First-principles data

C8H14O4 (P1), at 0.5 GPa
functional: rVV10
a-axis length: 5.536 Å
lattice parameter b: 6.024 Å
unit-cell edge length c: 6.485 Å
mass density: 1.421 g/cm3
avg. NN distance r_NN: 1.104 Å
smallest first-neighbour distance of carbon: 1.097 Å

CuAu-ordered CuInS2 (P-4m2), -0.8% biaxial strain in the (001) plane
functional: DFT (LDA)
V/N: 20.0 Å^3/atom
observed: unstrained CuInS2 (I-42d): volume 21.22 Å³/atom (diffraction)

AlInLi2SSe3 (P1)
functional: PET-OMAD-S (machine-learned potential)
ΔE_f: -0.99 eV/atom

FeNi3V2 (P4/mmm)
functional: DFT (r2SCAN)
V/N: 11.4 Å^3/atom

Mn2Ni3Pt2V3 (P4/mmm)
functional: DFT-PBEsol
calculated E_g: 0.00 eV

Sr2Ir4InGe3 (P-4m2)
functional: PET-OMat-S (machine-learned potential)
K_0: 114 GPa

AlFeSn (I4mm), biaxial ε_∥ = +2.25%, (001) plane
functional: PBEsol+SOC
total magnetic moment per atom: 0.33 μ_B/atom

Hf2ZrSn2Se10 (P-3m1)
functional: DFT (LDA)
remark: doubtful: it includes the strain energy of another functional's geometry
ΔE_f: -0.92 eV/atom

C7H6Bi2 (P21)
functional: rVV10
ΔE_f: 0.16 eV/atom

CoPtBr6 (C2/m), no spin
functional: r²SCAN+rVV10
a-axis length: 6.336 Å
lattice parameter b: 10.87 Å
unit-cell edge length c: 6.194 Å
mass density: 5.734 g/cm3
avg. NN distance r_NN: 2.432 Å

MoSSc2 (R-3m)
functional: MACE-MPA-0 (machine-learned potential)
c11: 147.8 GPa
c12: 62.84 GPa
c13: 59.13 GPa
c33: 151.6 GPa
c44: 10.23 GPa

MoO8V2 (Cmm2), +1.5% [100] uniaxial strain
functional: DFT (r2SCAN)
remark: doubtful
m_h* (harmonic average over directions): 1.922 m_0